At the HSE06 level, BaHg2I2 in P-3m1 shows a calculated least direct gap of 2.41 eV. At the HSE06 level, TeI in C2/m shows a calculated least direct gap of 0.91 eV. Measurements on TeI (P-1) find a band gap of 1.1 eV (300 K, thermal activation).